DFT results

PBE+D2 run on γ-copper monoiodide [#216] finished: E_f = -0.31 eV/atom [observed: formation enthalpy -67.8 kJ/mol (298.15 K)]
PET-OMat-S (machine-learned potential) run on AlB2-type titanium diboride [#191] finished: E_f = -1.04 eV/atom [observed: formation enthalpy -328 kJ/mol (298 K, calorimetry)]
rev-vdW-DF2 run on copper zinc tin sulphide [#99] finished: E_f = -0.20 eV/atom [observed: Cu2ZnSnS4 (I-4): formation enthalpy -467.6 kJ/mol, or -0.6058 eV/atom]
PBE run on Al2B2N3Sb [#38] finished: E_f = -0.20 eV/atom